Relaxed structures from a DFT study of interstitial Cr in Si3N4 (P31c)

They can include metastable forms and reference structures, such as a clean host or a free molecule. Learned potentials proposed many of the starting structures, and made any amorphous part.

A periodic cell (CrN48Si36, charge -4, net moment 2 μB), relaxed in HSE06 with forces of up to 0.16 eV/Å left:
85
Lattice="3.8763 -6.7139 5.6197 -7.7525 0 5.6197 -3.8763 -6.7139 -5.6197" pbc="T T T"
N -3.885 -6.725 -3.962
N -6.417 -6.587 -2.621
N -2.641 -4.607 -2.607
N -2.879 -8.793 -2.509
N -1.04 -6.395 -1.264
N -5.591 -4.354 -1.288
N -1.178 -2.64 -1.283
N -1.69 -11.118 -1.243
N -5.114 -9.318 -1.228
N -8.746 -6.508 -1.154
Si -5.572 -6.085 -1.209
Si -2.588 -5.585 -1.172
Si -3.674 -8.389 -1.093
N -3.936 -6.661 -1.122
Si -1.4 -10.002 0.02
Si -0.242 -7.282 0.013
Si -5.225 -3.251 -0.014
Si -2.298 -2.861 0.019
Si -6.184 -9.713 0.104
Si -7.918 -7.331 0.073
N -2.644 -8.787 0.245
N -6.337 -6.661 0.214
N -2.666 -4.548 0.2
N -5.413 -8.906 1.467
N -1.023 -6.966 1.532
N -5.024 -4.067 1.523
Si 0.272 -11.745 1.638
N -1.201 -10.813 1.557
Si -5.474 -7.221 1.603
N -8.76 -7.063 1.601
Si -3.525 -4.96 1.648
N -1.71 -2.289 1.556
Si -10.297 -7.944 1.692
Si -2.55 -7.794 1.668
N -3.843 -6.642 1.652
Si -1.67 -0.539 1.67
Cr -7.609 -9.102 2.108
N -3.967 -11.072 2.518
N -7.768 -4.462 2.491
N 0.099 -4.413 2.517
Si -4.346 -12.726 2.829
Si -2.393 -10.513 2.804
Si -7.968 -6.142 2.835
Si -0.158 -6.07 2.785
Si -6.181 -3.815 2.805
Si -9.127 -3.424 2.794
Si -1.236 -3.416 2.838
Si -5.589 -10.107 2.856
N -6.174 -11.842 2.977
N -2.642 -8.804 3.047
N 1.433 -6.721 3.023
N -6.31 -6.637 3.008
N -2.565 -4.589 3.005
N -6.561 -2.141 3.014
N -0.99 -6.45 4.29
N -5.575 -4.38 4.311
N -5.034 -9.343 4.408
N -3.872 -6.714 4.424
Si 2.236 -6.118 4.432
Si -2.512 -5.629 4.401
Si -7.461 -1.724 4.442
Si -6.403 -12.438 4.536
Si -3.586 -8.425 4.45
Si -5.491 -6.1 4.469
N 0.01 -8.953 5.292
N -7.803 -8.968 5.392
N -3.897 -2.313 5.421
Si -6.205 -9.586 5.636
Si -0.217 -7.264 5.611
N -6.575 -11.299 5.835
N -2.619 -8.822 5.829
N -6.343 -6.837 5.761
N 1.42 -6.746 5.819
N -2.531 -4.695 5.79
Si -5.296 -3.353 5.757
N -6.569 -2.145 5.83
N -5.241 -4.661 6.891
N -1.004 -7.069 7.138
N -5.584 -9.007 7.166
Si -5.466 -7.207 7.228
Si -2.564 -7.815 7.251
N -3.843 -6.724 7.252
Si -3.499 -4.844 7.281
Si -5.74 -3.591 8.346
N -3.908 -6.759 10.124

A periodic cell (CrN48Si36, charge +4, net moment 4 μB), relaxed in HSE06 with forces of up to 0.17 eV/Å left:
85
Lattice="3.8763 -6.7139 5.6197 -7.7525 0 5.6197 -3.8763 -6.7139 -5.6197" pbc="T T T"
N -3.867 -6.72 -3.972
N -2.516 -8.859 -2.558
N -6.325 -6.691 -2.593
N -2.596 -4.638 -2.602
N -1.688 -11.124 -1.271
N -5 -9.345 -1.279
N -8.788 -6.384 -1.281
N -1.038 -6.414 -1.277
N -5.555 -4.398 -1.284
N -1.174 -2.616 -1.285
N -3.869 -6.723 -1.162
Si -5.507 -6.117 -1.182
Si -2.557 -5.577 -1.152
Si -3.535 -8.425 -1.147
Si -6.198 -9.621 -0.06
Si -7.948 -7.277 -0.071
Si -1.358 -10.002 0.004
Si -0.23 -7.259 0.001
Si -5.221 -3.279 0.002
Si -2.308 -2.886 0.004
N -2.622 -8.832 0.233
N -6.327 -6.74 0.202
N -2.673 -4.579 0.225
N -1.135 -10.779 1.535
N -1.014 -7.056 1.532
N -5.053 -4.122 1.532
N -1.66 -2.318 1.532
N -5.819 -9.024 1.622
Si -10.349 -7.877 1.619
Si -5.531 -7.256 1.626
N -8.67 -7.23 1.607
Si -3.569 -4.994 1.643
Si -1.65 -0.595 1.642
Si 0.314 -11.708 1.654
Si -2.541 -7.853 1.658
N -3.889 -6.729 1.662
N -3.864 -11.195 2.466
N -7.756 -4.455 2.461
N -0.014 -4.483 2.467
Cr -7.802 -8.899 2.679
Si -4.087 -12.882 2.794
Si -2.291 -10.54 2.811
Si -5.163 -10.174 2.84
Si -0.231 -6.176 2.81
Si -8.01 -6.082 2.835
Si 1.526 -3.889 2.84
Si -6.183 -3.808 2.794
Si -1.367 -3.45 2.798
Si -9.116 -3.428 2.81
N -2.71 -8.864 3.022
N 1.432 -6.645 3.016
N -2.635 -4.609 3.03
N -6.551 -2.131 3.028
N -6.547 -11.227 3.06
N -6.42 -6.805 3.059
N -5.036 -9.331 4.347
N -1.031 -6.424 4.334
N -5.592 -4.428 4.339
Si -2.542 -5.603 4.44
Si -7.46 -1.718 4.437
Si -6.437 -12.289 4.468
Si -3.554 -8.438 4.467
N -3.891 -6.721 4.457
Si -5.537 -6.154 4.469
Si 2.226 -6.14 4.466
N -7.754 -8.957 5.132
N -3.877 -2.243 5.226
N -0.002 -8.955 5.332
Si -6.172 -9.612 5.62
Si -0.229 -7.273 5.621
Si -5.232 -3.255 5.556
N -6.547 -11.292 5.849
N -2.628 -8.828 5.844
N -6.341 -6.742 5.85
N 1.42 -6.746 5.841
N -2.671 -4.582 5.823
N -6.511 -2.119 5.821
N -1.043 -6.995 7.149
N -5.611 -9.026 7.152
N -4.908 -3.884 7.239
Si -2.539 -7.845 7.261
Si -5.533 -7.307 7.273
N -3.886 -6.703 7.264
Si -3.511 -5.015 7.252
N -3.877 -6.71 10.068

A periodic cell (CrN48Si36, charge -2, net moment 4 μB), relaxed in HSE06 with forces of up to 0.16 eV/Å left:
85
Lattice="3.8763 -6.7139 5.6197 -7.7525 0 5.6197 -3.8763 -6.7139 -5.6197" pbc="T T T"
N -3.835 -6.725 -3.983
N -3.485 -8.977 -2.693
N -6.305 -6.681 -2.622
N -2.607 -4.597 -2.618
N -8.764 -6.41 -1.33
N -0.984 -6.369 -1.302
N -5.572 -4.398 -1.296
N -1.162 -2.602 -1.287
N -1.737 -11.221 -1.219
Si -5.495 -6.128 -1.194
Si -2.551 -5.598 -1.196
N -5.182 -9.348 -1.137
Si -3.733 -8.429 -1.115
N -3.877 -6.694 -1.134
Si -1.371 -10.018 -0.064
Si -7.973 -7.207 0.003
Si -0.202 -7.243 -0.012
Si -5.208 -3.294 -0.01
Si -2.308 -2.89 -0.005
Si -6.274 -9.622 0.088
N -2.631 -8.821 0.172
N -6.293 -6.749 0.185
N -2.662 -4.582 0.183
N -8.756 -6.707 1.407
N -1.129 -10.783 1.514
N -1.001 -7.052 1.515
N -4.994 -4.09 1.532
N -1.77 -2.334 1.518
Si 0.334 -11.763 1.611
N -5.611 -9.009 1.599
Si -2.541 -7.841 1.613
Si -5.486 -7.264 1.627
N -3.847 -6.708 1.643
Si -1.572 -0.62 1.632
Si -3.486 -4.992 1.656
Si -10.228 -7.973 1.813
N -3.866 -11.191 2.472
N 0.083 -4.545 2.501
N -7.704 -4.378 2.526
Si -7.947 -6.051 2.743
Si -4.072 -12.888 2.776
Si -2.285 -10.543 2.779
Si -5.222 -10.174 2.814
Si -0.187 -6.174 2.806
Si -6.119 -3.792 2.827
Si 1.673 -3.689 2.842
Si -9.1 -3.417 2.814
Si -1.121 -3.33 2.834
N -6.514 -11.329 3.003
N -2.668 -8.857 3.002
N 1.429 -6.79 3.035
N -6.301 -6.626 3.005
N -2.528 -4.595 3.005
Cr -8.282 -8.671 3.085
N -6.485 -2.118 3.052
N -5.013 -9.345 4.342
N -1.011 -6.443 4.334
N -5.52 -4.383 4.339
Si -6.43 -12.325 4.435
Si -3.539 -8.41 4.44
N -3.845 -6.708 4.446
Si 2.244 -6.2 4.45
Si -2.513 -5.566 4.419
Si -5.469 -6.106 4.452
Si -7.415 -1.716 4.481
N -7.743 -8.948 5.244
N -0.007 -8.976 5.257
N -3.94 -2.218 5.443
Si -6.166 -9.611 5.61
Si -0.203 -7.298 5.6
Si -5.27 -3.298 5.695
N -6.551 -11.281 5.797
N -2.614 -8.85 5.829
N -6.303 -6.776 5.803
N 1.436 -6.804 5.836
N -2.659 -4.611 5.85
N -6.54 -2.147 5.868
N -5.097 -4.359 7.048
N -5.567 -9.039 7.133
N -1.004 -7.04 7.129
Si -3.581 -5.085 7.229
Si -2.526 -7.866 7.263
Si -5.493 -7.304 7.254
N -3.849 -6.784 7.266
N -3.859 -6.734 10.062

A periodic cell (CrN48Si36, charge -1, net moment 3 μB), relaxed in HSE06:
85
Lattice="3.8763 -6.7139 5.6197 -7.7525 0 5.6197 -3.8763 -6.7139 -5.6197" pbc="T T T"
N -3.863 -6.742 -3.976
N -2.718 -8.873 -2.573
N -6.311 -6.684 -2.602
N -2.625 -4.61 -2.597
N -1.707 -11.115 -1.256
N -1.022 -6.397 -1.257
N -5.528 -4.373 -1.293
N -1.204 -2.603 -1.289
N -5.07 -9.352 -1.236
N -3.863 -6.72 -1.174
N -8.754 -6.428 -1.237
Si -5.473 -6.106 -1.2
Si -2.558 -5.596 -1.167
Si -3.604 -8.431 -1.148
Si -1.356 -9.987 0.011
Si -0.222 -7.266 0.011
Si -5.225 -3.269 0.011
Si -2.314 -2.893 0.013
Si -6.228 -9.683 0.069
Si -7.891 -7.27 0.061
N -2.635 -8.828 0.222
N -6.283 -6.661 0.183
N -2.688 -4.579 0.214
N -1.151 -10.818 1.532
N -1.042 -7.027 1.533
N -5.044 -4.082 1.547
N -1.702 -2.327 1.549
Si 0.317 -11.759 1.643
N -5.503 -9.045 1.561
Si -10.27 -7.899 1.63
Si -2.592 -7.828 1.642
Si -5.587 -7.305 1.628
N -8.795 -6.971 1.559
N -3.91 -6.718 1.642
Si -3.583 -5.028 1.639
Si -1.615 -0.589 1.64
Cr -7.747 -8.967 2.019
N -3.854 -11.208 2.528
N -0.032 -4.492 2.528
N -7.756 -4.45 2.526
Si -4.091 -12.893 2.843
Si -2.291 -10.535 2.808
Si -5.201 -10.178 2.838
Si -0.226 -6.182 2.809
Si -7.972 -6.131 2.835
Si -6.178 -3.811 2.84
Si 1.534 -3.842 2.836
Si -9.118 -3.431 2.81
Si -1.373 -3.444 2.844
N -6.467 -11.347 3.05
N -2.68 -8.854 3.024
N 1.424 -6.684 3.022
N -6.327 -6.645 3.047
N -2.638 -4.626 3.016
N -6.568 -2.123 3.016
N -1.025 -6.463 4.326
N -5.027 -9.35 4.365
N -3.89 -6.73 4.444
Si -2.553 -5.643 4.416
N -5.571 -4.371 4.379
Si -7.483 -1.688 4.421
Si -6.408 -12.333 4.473
Si -3.567 -8.42 4.454
Si -5.502 -6.101 4.471
Si 2.243 -6.132 4.451
N -7.754 -8.955 5.319
N -0.002 -8.954 5.33
N -3.881 -2.243 5.26
Si -6.181 -9.609 5.632
Si -0.219 -7.272 5.632
Si -5.272 -3.207 5.678
N -6.547 -11.296 5.845
N -2.62 -8.815 5.835
N 1.428 -6.753 5.833
N -6.331 -6.738 5.842
N -2.622 -4.668 5.798
N -6.598 -2.112 5.805
N -5.566 -9.015 7.154
N -1.015 -7.026 7.167
Si -3.532 -4.928 7.245
N -5.09 -4.139 7.175
Si -2.567 -7.812 7.26
Si -5.482 -7.272 7.261
N -3.864 -6.68 7.263
N -3.884 -6.701 10.068

A periodic cell (CrN48Si36, charge +3, net moment 3 μB), relaxed in DD-RSH-CAM with forces of up to 0.12 eV/Å left:
85
Lattice="3.8763 -6.7139 5.6197 -7.7525 0 5.6197 -3.8763 -6.7139 -5.6197" pbc="T T T"
N -3.88 -6.692 -3.987
N -2.641 -8.83 -2.623
N -6.337 -6.685 -2.596
N -2.619 -4.61 -2.579
N -1.665 -11.11 -1.283
N -5.024 -9.332 -1.284
N -1.039 -6.412 -1.253
N -5.618 -4.393 -1.264
N -1.129 -2.654 -1.252
Si -3.557 -8.411 -1.186
N -3.899 -6.712 -1.165
N -8.738 -6.312 -1.205
Si -5.514 -6.124 -1.191
Si -2.581 -5.59 -1.142
Si -7.984 -7.46 -0.069
Si -1.379 -9.981 -0.007
Si -6.128 -9.675 -0.008
Si -0.234 -7.283 0.035
Si -5.194 -3.263 0
Si -2.299 -2.891 0.026
N -2.624 -8.806 0.2
N -6.454 -6.632 0.231
N -2.692 -4.571 0.221
Cr -8.235 -5.104 0.462
N -8.773 -6.876 1.448
N -1.14 -10.802 1.519
N -5.588 -9.013 1.517
N -1.041 -7.013 1.54
N -5.051 -4.114 1.521
N -1.663 -2.312 1.536
Si -10.347 -7.818 1.621
Si -2.573 -7.826 1.633
Si -5.522 -7.283 1.641
N -3.904 -6.712 1.63
Si -3.564 -5.018 1.65
Si -1.637 -0.583 1.635
Si 0.308 -11.718 1.676
N -7.788 -4.504 2.369
N -3.874 -11.174 2.487
N 0.007 -4.474 2.522
Si -4.079 -12.847 2.767
Si -2.302 -10.523 2.793
Si -5.221 -10.143 2.795
Si -0.228 -6.161 2.819
Si -6.161 -3.817 2.795
Si 1.577 -3.829 2.804
Si -1.346 -3.451 2.809
Si -9.145 -3.408 2.847
Si -7.962 -6.211 2.9
N -6.504 -11.307 3.012
N -2.686 -8.851 3.008
N -6.343 -6.716 3.038
N 1.42 -6.682 3.025
N -2.623 -4.614 3.026
N -6.567 -2.154 3.015
N -1.03 -6.429 4.345
N -5.641 -4.429 4.332
Si -6.503 -12.297 4.394
N -4.992 -9.401 4.379
Si -3.537 -8.414 4.445
N -3.881 -6.726 4.45
Si -2.552 -5.615 4.443
Si -7.434 -1.703 4.444
Si -5.506 -6.163 4.462
Si 2.222 -6.13 4.451
N -7.765 -8.97 5.316
N 0.016 -8.948 5.329
N -3.849 -2.352 5.274
Si -6.192 -9.523 5.626
Si -0.221 -7.265 5.626
Si -5.244 -3.331 5.614
N -2.624 -8.849 5.839
N -6.326 -6.797 5.828
N 1.422 -6.741 5.838
N -2.649 -4.617 5.84
N -6.422 -2.053 5.798
N -6.364 -11.303 5.879
N -5.04 -4.117 7.138
N -5.561 -9.028 7.168
N -1.033 -7.027 7.173
Si -3.564 -5.029 7.243
Si -2.565 -7.841 7.253
Si -5.504 -7.283 7.277
N -3.875 -6.723 7.27
N -3.887 -6.714 10.077

A periodic cell (CrN48Si36, charge +2, net moment 4 μB), relaxed in DD-RSH-CAM with forces of up to 0.26 eV/Å left:
85
Lattice="3.8763 -6.7139 5.6197 -7.7525 0 5.6197 -3.8763 -6.7139 -5.6197" pbc="T T T"
N -3.885 -6.716 -3.983
N -2.547 -8.864 -2.58
N -6.334 -6.689 -2.603
N -2.594 -4.632 -2.621
N -1.699 -11.121 -1.279
N -5.027 -9.338 -1.293
N -8.791 -6.406 -1.271
N -1.029 -6.409 -1.293
N -5.556 -4.403 -1.282
N -1.18 -2.607 -1.284
Si -3.561 -8.421 -1.167
N -3.876 -6.728 -1.182
Si -5.507 -6.135 -1.186
Si -2.579 -5.59 -1.174
Si -1.383 -10.009 0.011
Si -6.187 -9.614 -0.022
Si -7.968 -7.284 -0.033
Si -0.234 -7.228 0.029
Si -5.232 -3.272 -0.003
Si -2.32 -2.884 0.001
N -2.63 -8.825 0.213
N -6.337 -6.751 0.195
N -2.691 -4.576 0.2
N -1.151 -10.788 1.535
N -1.036 -7.037 1.538
N -5.053 -4.103 1.526
N -1.682 -2.317 1.529
Si 0.308 -11.725 1.635
N -5.636 -9.033 1.552
Si -10.363 -7.85 1.601
Si -2.577 -7.841 1.646
Si -5.517 -7.288 1.614
N -8.735 -7.126 1.588
N -3.897 -6.719 1.637
Si -3.58 -5.012 1.627
Si -1.648 -0.585 1.632
N -3.868 -11.2 2.503
N -0.036 -4.482 2.493
N -7.755 -4.411 2.465
Si -4.102 -12.883 2.809
Si -2.305 -10.541 2.819
Si -5.197 -10.174 2.807
Si -0.247 -6.168 2.825
Si -8.005 -6.035 2.797
Si 1.528 -3.898 2.803
Si -6.174 -3.786 2.797
Si -1.385 -3.452 2.802
Si -9.125 -3.407 2.807
N -6.514 -11.296 3.02
N -2.705 -8.862 3.015
N -6.418 -6.764 3.029
N 1.413 -6.651 3.01
N -2.647 -4.615 3.013
N -6.553 -2.118 3.02
Cr -8.011 -8.619 3.079
N -5.059 -9.329 4.332
N -1.051 -6.418 4.342
N -5.593 -4.413 4.324
Si -6.449 -12.307 4.441
Si -3.572 -8.416 4.448
N -3.906 -6.719 4.438
Si -5.528 -6.145 4.442
Si -2.58 -5.602 4.438
Si -7.457 -1.695 4.432
Si 2.236 -6.149 4.452
N -7.776 -8.944 5.179
N -0.011 -8.95 5.327
N -3.885 -2.253 5.304
Si -6.179 -9.611 5.616
Si -0.24 -7.268 5.622
Si -5.239 -3.286 5.598
N -6.569 -11.285 5.822
N -2.635 -8.822 5.826
N 1.41 -6.751 5.827
N -6.347 -6.736 5.83
N -2.691 -4.577 5.817
N -6.513 -2.118 5.816
N -5.622 -9.014 7.145
Si -2.566 -7.828 7.248
N -1.042 -7.007 7.152
Si -3.557 -5.026 7.245
N -5.021 -4.059 7.17
Si -5.521 -7.281 7.258
N -3.891 -6.714 7.253
N -3.885 -6.71 10.068

A periodic cell (CrN48Si36, charge +1, net moment 5 μB), relaxed in DD-RSH-CAM with forces of up to 0.12 eV/Å left:
85
Lattice="3.8763 -6.7139 5.6197 -7.7525 0 5.6197 -3.8763 -6.7139 -5.6197" pbc="T T T"
N -3.892 -6.708 -3.988
N -2.683 -8.862 -2.61
N -6.338 -6.684 -2.605
N -2.624 -4.612 -2.61
N -1.711 -11.113 -1.279
N -5.049 -9.334 -1.28
N -8.793 -6.405 -1.279
N -1.038 -6.4 -1.279
N -5.569 -4.397 -1.28
N -1.18 -2.609 -1.279
Si -3.579 -8.413 -1.178
N -3.887 -6.715 -1.177
Si -5.515 -6.13 -1.183
Si -2.579 -5.586 -1.174
Si -1.378 -9.994 0.006
Si -6.198 -9.603 -0.011
Si -7.984 -7.265 -0.011
Si -0.238 -7.248 0.008
Si -5.234 -3.272 0
Si -2.322 -2.882 0.001
N -2.635 -8.818 0.202
N -6.34 -6.746 0.198
N -2.697 -4.569 0.204
N -1.164 -10.794 1.53
N -5.609 -9.026 1.549
N -1.037 -7.032 1.533
N -5.055 -4.098 1.53
N -1.696 -2.313 1.53
Si 0.302 -11.722 1.635
Si -10.347 -7.836 1.62
Si -2.574 -7.837 1.635
Si -5.512 -7.273 1.621
N -8.779 -7.045 1.551
N -3.887 -6.712 1.632
Si -3.579 -5.008 1.632
Si -1.645 -0.579 1.631
N -3.869 -11.2 2.497
N -0.036 -4.486 2.496
N -7.766 -4.447 2.496
Si -4.105 -12.882 2.808
Si -2.307 -10.54 2.814
Si -5.193 -10.169 2.809
Si -0.244 -6.169 2.815
Si -7.997 -6.109 2.809
Si 1.519 -3.857 2.808
Si -6.191 -3.812 2.806
Si -9.12 -3.427 2.815
Si -1.374 -3.44 2.806
N -6.507 -11.306 3.011
Cr -7.774 -8.951 2.978
N -2.705 -8.859 3.01
N -6.355 -6.68 3.011
N 1.411 -6.665 3.009
N -2.642 -4.605 3.014
N -6.567 -2.131 3.014
N -5.045 -9.338 4.341
N -1.048 -6.415 4.339
N -5.582 -4.396 4.34
Si -6.448 -12.306 4.444
Si -3.57 -8.41 4.446
N -3.895 -6.713 4.442
Si -5.518 -6.129 4.443
Si 2.231 -6.14 4.446
Si -2.575 -5.595 4.437
Si -7.458 -1.695 4.436
N -7.767 -8.95 5.259
N -0.014 -8.949 5.323
N -3.89 -2.236 5.315
Si -6.18 -9.607 5.627
Si -0.241 -7.268 5.62
Si -5.242 -3.267 5.608
N -6.571 -11.284 5.822
N -2.631 -8.818 5.824
N 1.408 -6.75 5.824
N -6.343 -6.746 5.821
N -2.695 -4.572 5.818
N -6.513 -2.103 5.817
N -5.594 -9.023 7.152
N -1.043 -7.01 7.151
Si -3.565 -5.027 7.241
N -5.033 -4.065 7.169
Si -2.57 -7.833 7.25
Si -5.523 -7.289 7.254
N -3.892 -6.715 7.252
N -3.889 -6.707 10.062

A periodic cell (CrN48Si36, net moment 4 μB), relaxed in DD-RSH-CAM with forces of up to 0.16 eV/Å left:
85
Lattice="3.8763 -6.7139 5.6197 -7.7525 0 5.6197 -3.8763 -6.7139 -5.6197" pbc="T T T"
N -3.877 -6.734 -3.972
N -2.728 -8.911 -2.573
N -6.311 -6.684 -2.6
N -2.604 -4.62 -2.594
N -1.68 -11.131 -1.257
N -5.04 -9.345 -1.252
N -8.819 -6.441 -1.309
N -1.155 -2.627 -1.26
N -3.808 -6.733 -1.187
N -0.969 -6.382 -1.247
Si -5.44 -6.2 -1.179
Si -2.514 -5.607 -1.165
N -5.586 -4.439 -1.235
Si -3.564 -8.446 -1.142
Si -1.343 -10.007 0.019
Si -6.205 -9.533 0.029
Si -0.197 -7.27 0.014
Si -5.176 -3.287 0.021
Si -2.288 -2.9 0.022
Si -7.934 -7.09 0.121
N -2.609 -8.843 0.232
N -6.143 -6.938 0.166
N -2.675 -4.583 0.213
Cr -7.743 -4.475 0.212
N -0.995 -7.044 1.547
N -1.68 -2.329 1.549
Si 0.328 -11.755 1.649
N -1.143 -10.827 1.553
N -5.527 -9.058 1.581
N -5.013 -4.107 1.557
Si -1.626 -0.593 1.643
Si -10.337 -7.889 1.679
Si -2.521 -7.86 1.656
Si -5.429 -7.334 1.656
N -8.815 -7.133 1.663
N -3.814 -6.731 1.675
Si -3.531 -5.031 1.655
N -3.864 -11.22 2.542
N -7.739 -4.468 2.509
N 0 -4.502 2.529
Si -4.096 -12.91 2.823
Si -2.296 -10.57 2.826
Si -5.213 -10.186 2.83
Si -7.953 -6.188 2.804
Si -0.216 -6.176 2.827
Si 1.567 -3.859 2.829
Si -6.15 -3.824 2.847
Si -9.104 -3.437 2.841
Si -1.328 -3.445 2.839
N -6.507 -11.319 3.024
N -2.656 -8.879 3.04
N -6.283 -6.661 3.005
N 1.435 -6.686 3.025
N -2.603 -4.612 3.031
N -6.552 -2.147 3.031
Si -6.451 -12.329 4.427
N -4.997 -9.38 4.387
N -1.027 -6.421 4.356
N -5.54 -4.386 4.37
Si -3.534 -8.409 4.456
N -3.857 -6.716 4.466
Si -5.485 -6.124 4.453
Si 2.248 -6.149 4.459
Si -2.549 -5.575 4.469
Si -7.43 -1.711 4.469
N -7.751 -8.962 5.333
N 0.021 -8.962 5.327
N -3.891 -2.15 5.4
Si -6.197 -9.599 5.641
Si -0.212 -7.277 5.622
Si -5.201 -3.231 5.653
N -6.547 -11.303 5.83
N -2.6 -8.84 5.845
N -6.297 -6.774 5.826
N 1.43 -6.766 5.835
N -2.698 -4.537 5.83
N -6.528 -2.132 5.856
N -1.012 -7.037 7.149
N -5.562 -9.034 7.172
N -5.044 -4.104 7.167
Si -2.545 -7.836 7.278
Si -5.488 -7.293 7.268
N -3.86 -6.714 7.266
Si -3.564 -5.002 7.257
N -3.885 -6.729 10.078

A periodic cell (CrN48Si36, charge -1, net moment 5 μB), relaxed in DD-RSH-CAM:
85
Lattice="3.8763 -6.7139 5.6197 -7.7525 0 5.6197 -3.8763 -6.7139 -5.6197" pbc="T T T"
N -3.903 -6.716 -3.962
N -2.687 -8.874 -2.602
N -6.402 -6.619 -2.618
N -2.622 -4.614 -2.612
N -1.69 -11.128 -1.281
N -5.043 -9.322 -1.304
N -1.028 -6.393 -1.269
N -5.582 -4.378 -1.297
N -1.172 -2.636 -1.282
Si -3.587 -8.406 -1.164
N -3.899 -6.701 -1.179
N -8.73 -6.504 -1.158
Si -5.55 -6.111 -1.208
Si -2.578 -5.584 -1.172
Si -1.361 -9.996 0.003
Si -0.228 -7.259 0.012
Si -5.248 -3.255 -0.02
Si -2.322 -2.867 -0.006
Si -6.115 -9.607 0.051
Si -7.913 -7.311 0.064
N -2.584 -8.787 0.177
N -6.316 -6.691 0.216
N -2.679 -4.55 0.198
N -5.235 -8.908 1.366
N -1.179 -10.799 1.531
N -1.021 -7.029 1.532
N -5.038 -4.069 1.52
N -1.706 -2.3 1.529
Si 0.284 -11.725 1.642
Si -10.349 -7.849 1.634
Si -2.572 -7.83 1.633
Si -5.421 -7.246 1.58
N -8.768 -7.072 1.594
N -3.823 -6.641 1.639
Si -3.551 -4.963 1.636
Si -1.689 -0.552 1.659
N -3.937 -11.13 2.496
N -7.753 -4.459 2.503
N -0.036 -4.487 2.513
Si -5.458 -10.153 2.724
Si -4.29 -12.782 2.837
Si -2.374 -10.53 2.796
Si -0.231 -6.175 2.815
Si -7.969 -6.127 2.821
Si 1.53 -3.872 2.802
Si -6.177 -3.801 2.798
Si -9.113 -3.432 2.801
Si -1.367 -3.428 2.809
Cr -7.75 -8.967 2.932
N -6.198 -11.843 3.004
N -2.662 -8.83 3.015
N -6.318 -6.68 2.988
N 1.421 -6.675 3.008
N -2.635 -4.58 3.027
N -6.579 -2.13 3.009
N -5.059 -9.348 4.33
N -1.036 -6.42 4.333
N -5.559 -4.392 4.326
Si -3.592 -8.432 4.42
N -3.881 -6.716 4.431
Si 2.243 -6.16 4.449
Si -5.498 -6.133 4.434
Si -2.562 -5.592 4.446
Si -6.388 -12.455 4.538
Si -7.45 -1.733 4.453
N -7.755 -8.957 5.288
N -0.013 -8.949 5.298
N -3.838 -2.276 5.416
Si -6.165 -9.624 5.609
Si -0.244 -7.271 5.628
Si -5.212 -3.303 5.641
N -6.582 -11.309 5.824
N -2.645 -8.812 5.816
N 1.403 -6.754 5.818
N -6.339 -6.746 5.805
N -2.633 -4.582 5.825
N -6.493 -2.13 5.832
N -5.585 -9.022 7.146
N -1.034 -7.058 7.143
N -5.103 -4.175 7.143
Si -2.594 -7.801 7.242
Si -5.49 -7.263 7.235
N -3.893 -6.673 7.237
Si -3.459 -4.893 7.345
N -3.901 -6.772 10.14

A periodic cell (CrN48Si36, charge -2, net moment 2 μB), relaxed in DD-RSH-CAM with forces of up to 0.21 eV/Å left:
85
Lattice="3.8763 -6.7139 5.6197 -7.7525 0 5.6197 -3.8763 -6.7139 -5.6197" pbc="T T T"
N -3.883 -6.726 -3.969
N -2.697 -8.888 -2.594
N -2.596 -4.638 -2.602
N -6.282 -6.63 -2.53
N -1.686 -11.13 -1.282
N -5.068 -9.368 -1.278
N -8.797 -6.443 -1.259
N -5.538 -4.318 -1.293
N -1.148 -2.664 -1.263
Si -3.583 -8.451 -1.164
N -3.839 -6.754 -1.181
N -1.03 -6.421 -1.238
Si -2.557 -5.6 -1.138
Si -5.418 -6.064 -1.014
Si -5.143 -3.084 -0.056
Si -1.326 -10.016 -0.005
Si -6.194 -9.607 0.033
Si -8.034 -7.352 0.017
Si -0.198 -7.295 0.01
Si -2.328 -2.902 0.004
N -2.599 -8.879 0.19
N -6.402 -6.888 0.2
N -2.732 -4.562 0.198
Cr -6.219 -4.944 0.872
N -1.149 -10.825 1.532
N -5.577 -9.032 1.549
N -0.98 -7.089 1.546
Si -3.909 -5.086 1.514
N -1.727 -2.301 1.539
Si -2.511 -7.905 1.631
N -8.813 -7.051 1.556
N -4.848 -3.465 1.6
Si 0.322 -11.746 1.654
Si -10.34 -7.859 1.661
Si -5.478 -7.188 1.7
N -3.79 -6.859 1.664
Si -1.648 -0.564 1.69
N -3.885 -11.206 2.529
N -7.717 -4.53 2.502
N -0.044 -4.488 2.508
Si -2.312 -10.562 2.809
Si -5.233 -10.155 2.804
Si -0.242 -6.174 2.814
Si 1.531 -3.856 2.82
Si -6.049 -3.809 2.825
Si -9.06 -3.481 2.819
Si -1.453 -3.487 2.795
Si -4.062 -12.887 2.855
Si -7.972 -6.227 2.852
N -6.503 -11.336 3.027
N -2.663 -8.89 3.017
N 1.421 -6.681 3.04
N -2.719 -4.645 2.957
N -6.608 -2.14 3.037
N -6.433 -6.925 3.167
N -1.05 -6.369 4.346
Si -6.442 -12.324 4.449
N -5.014 -9.366 4.357
Si -3.569 -8.391 4.408
N -3.918 -6.709 4.436
Si -5.546 -6.163 4.442
Si -2.615 -5.571 4.393
N -5.606 -4.42 4.393
Si 2.245 -6.141 4.468
Si -7.458 -1.719 4.46
N 0.077 -8.832 5.158
N -7.731 -8.981 5.327
N -3.919 -2.303 5.332
Si -6.161 -9.618 5.63
Si -0.212 -7.203 5.62
Si -5.258 -3.318 5.658
N -6.551 -11.305 5.834
N -2.592 -8.691 5.764
N -2.705 -4.591 5.828
N -6.512 -2.121 5.846
N -6.319 -6.762 5.868
N 1.429 -6.686 5.873
N -5.541 -9.053 7.167
N -0.996 -7.013 7.178
N -5.061 -4.128 7.183
Si -2.529 -7.847 7.271
Si -5.496 -7.309 7.283
N -3.869 -6.727 7.286
Si -3.569 -5.03 7.261
N -3.886 -6.726 10.094
